Simulation summary

[MS-PBEl] Al3GaN4 [Cc], arsenic atom occupying a nitrogen lattice site (site 4 of 4), 1 in every 16 substituted: calculated widest gap in the density of states around EF = 1.056 eV, calculated E_LUMO − E_HOMO = 1.056 eV [experimental value: Al3GaN4 (alloy, P63mc): band gap = 5.2 eV (film, doped, 295 K, photoluminescence)]
[PET-MAD-S 1.6 (machine-learned potential)] Mo6Ti7Hf [Pm]: volume = 16 A^3/atom
[r2SCAN+D3(BJ)] Pd4Pt3Hf [Immm]: density of electronic states g(E) within roughly 0.2 eV on either side of the Fermi level = 0.788 states/eV per atom
[PET-MAD-S 1.6 (machine-learned potential)] Tl2PdBr2Cl4 [I4/mmm]: Voigt–Reuss–Hill shear modulus = 8.69 GPa, E_VRH = 22.40 GPa, stiffness matrix element C11 = 28.66 GPa, stiffness matrix element C12 = 8.48 GPa, stiffness matrix element C13 = 14.61 GPa, stiffness matrix element C33 = 27.02 GPa